| Formula | Symmetry | Functional | Volume per atom [Å³/atom] | observed |
|---|---|---|---|---|
| Ba3SrNi2H8 | Amm2 | DFT-PBEsol | 16 | - |
| Ta2MoIr3 | Pmc21 | MACE-MPA-0 (machine-learned potential) | 16 | - |
| Nb2In | P21/m | DFT-r2SCAN | 19 | - |
| Sr2Ca6Ir | Fm-3m | DFT-PBEsol | 39 | - |
| Sc2CrMnCSi2 | Cm | SevenNet-l3i5 (machine-learned potential) | 14 | - |
| NbAs2 | C2/m | DFT-r2SCAN | 18 | volume = 18.01 Å³/atom (295 K, diffraction) |
| CdHg2Zn3Te6 | Pmm2 | MACE-MPA-0 (machine-learned potential) | 33 | - |
| Ag7Cu2 | C2/m | DFT-HSE06 | 16 | - |
| ordered Al0.5Ga0.5SI | Pc | HSE06+D3(BJ) | 28 | - |
| Ac4Cd4As3PO4 | I4mm | DFT-PBEsol | 21 | - |
| ScHfCo2 | P4/mmm | PET-OMat-S (machine-learned potential) | 16 | - |
| Zr2V3Ir | R-3m | DFT-HSE06 | 16 | - |